Calculated properties

[MS-PBEl] A15 V3Pt: density of states within about 0.2 eV of the Fermi energy = 1.349 states/eV per atom
[r2SCAN meta-GGA] Ir6SiGe (I-42m, no. 121), +2.25% uniaxial strain parallel to [001] (remark: without LO-TO splitting): maximum zone-center phonon frequency (no LO-TO splitting) = 387 cm^-1
[MACE-MPA-0+D3(BJ) (machine-learned potential)] SrO2 (Immm), +1% uniaxial strain along [100]: average volume per atom = 15 Å3/atom [experiment: unstrained SrO2 (I4/mmm): volume = 13.76 Å³/atom (diffraction)]
[AM05] Hg5Zn2Se7 (I-4m2, no. 119): calculated band gap = 0.0 eV
[r2SCAN+D3(BJ)] Bi4SOSe2Cl4 (Cm, no. 8): average volume per atom = 27 Å3/atom
[HSE06+D3] SiH3I (Pmn21): calculated minimum direct band gap = 4.806 eV
[PET-OMat-S (machine-learned potential)] BaCaRh2Ge2 (P4mm, no. 99): ΔE_f = -0.7 eV/atom
[GGA-PBEsol] MnNi4 (I4/m, no. 87): ΔE_f = 0.0 eV/atom
[r2SCAN meta-GGA] Mg2GeTe4 (I-42m, no. 121) (remark: without LO-TO splitting): maximum zone-center phonon frequency (no LO-TO splitting) = 248 cm^-1
[HSE06 hybrid DFT] InGaAl2B2Sb6 (Cm): density of states within about 0.4 eV of the Fermi energy = 0.042 states/eV per atom, mixing energy relative to InAlBSb3 and GaAlBSb3 in the P3m1 structure = 4.372 meV per atom
[r2SCAN meta-GGA] V2Co3 (I4/mmm, no. 139), at p = 8 GPa: density of states within about 0.2 eV of the Fermi energy = 0.789 states/eV per atom, spin polarisation near the Fermi level = -11.36 %, largest local spin magnetic moment μ_spin = 1.604 μ_B
[SevenNet-l3i5 (machine-learned potential)] Sc4Cu3 (R-3m, no. 166): ΔE_f = -0.2 eV/atom
[PET-OMat-S (machine-learned potential)] Au2ZnSiTe4 (I-4, no. 82), fixed Ag2ZnSiTe4 cell: min. optical phonon freq. at Γ (imag. as negative) = 12.63 cm^-1
[HSE06 hybrid DFT] Sn5SiC2 (R3m, no. 160): density of states within about 0.2 eV of the Fermi energy = 0.171 states/eV per atom
[GGA-PBEsol] Tl3VO4 (Imm2, no. 44), -0.75% uniaxial strain parallel to [100] (remark: without LO-TO splitting): maximum zone-center phonon frequency (no LO-TO splitting) = 821 cm^-1
[r2SCANh] 2H-WSe2 (P63/mmc), +4.5% biaxial strain in the (0001) plane: calculated band gap = 0.9 eV [experiment: unstrained WSe2 (2H, P63/mmc): band gap = 1.2 eV]
[TASK] GeSiC2 (P-4m2, no. 115), +3% biaxial strain in (001), no Poisson relaxation: calculated minimum direct band gap = 2.409 eV
[DFT-LDA] ZnTe (P6422), +0.75% uniaxial strain along [0001]: E_strained − E_unstrained = 0.319 meV per atom, tension-positive uniaxial stress = 0.556 GPa
[r2SCAN meta-GGA] BiSb3O8 (C2, no. 5): low-frequency dielectric constant = 21
[HSE06 hybrid DFT] Rb2V2Br5Cl (Amm2, no. 38) (remark: not the ground state): calculated band gap = 3.3 eV
[HSE06 hybrid DFT] Zn3Cu (Pmmm, no. 47) (remark: doubtful: it relaxed to a cell whose proportions differ from the given one's by over 8%): density of states within about 0.2 eV of the Fermi energy = 0.201 states/eV per atom, avg. Fermi velocity v_F = 12.54 10⁵ m/s
[GGA-PBEsol] KCdSbCl6 (P312, no. 149), biaxial ε_∥ = -2%, (0001) plane: low-frequency dielectric constant = 11
[r2SCAN meta-GGA] SrAg2Al (R3m, no. 160): ρλ figure of merit for basal-plane transport = 9.650 10⁻¹⁶ Ω m², (ρλ)_c = 55.49 10⁻¹⁶ Ω m²
[GGA-PBEsol] Ag3VTe4 (P-43m, no. 215): compression modulus = 22 GPa
[MVS] LiBa2CuP2 (P-6m2, no. 187): CBM effective mass = 0.55 m0
[GGA-PBEsol] CaSe (P63/mmc, no. 194): average volume per atom = 26 Å3/atom
[PBEsol on HSE06 bands+SOC] BaGaPO (P3m1, no. 156): 300 K electron mobility averaged over x, y and z = 104.5 cm² V⁻¹ s⁻¹, μ_n (⊥ c, T = 300 K) = 133.6 cm² V⁻¹ s⁻¹, electron mobility (∥ c, 300 K) = 46.26 cm² V⁻¹ s⁻¹, isotropically averaged hole mobility (T = 300 K) = 58.93 cm² V⁻¹ s⁻¹, hole mobility perpendicular to the c axis at 300 K = 81.07 cm² V⁻¹ s⁻¹, hole mobility along the c axis at 300 K = 14.64 cm² V⁻¹ s⁻¹
[rigid-ion Morse (force field)] GeO2 (C2/m, no. 12): average volume per atom = 10 Å3/atom [experiment: GeO2 (P42/mnm): volume = 9.26 Å³/atom (diffraction)]
[EAM (force field)] Pt2Pd3 (I4/mmm, no. 139), biaxial ε_∥ = +0.5%, (110) plane: average volume per atom = 15 Å3/atom
[PET-OMAD-S+D3(BJ) (machine-learned potential)] NaCl-type BaS: average volume per atom = 31 Å3/atom [experiment: volume = 32.58 Å³/atom (diffraction)]
[GGA-PBEsol] K2SiCl6 (Fm-3m, no. 225): G_H = 8.66 GPa, E_VRH = 21.94 GPa, C11 = 23.71 GPa, C12 = 11.69 GPa, C44 = 11.06 GPa
[MS0] RbK2LaBr6 (R3, no. 146): ΔE_f = -2.1 eV/atom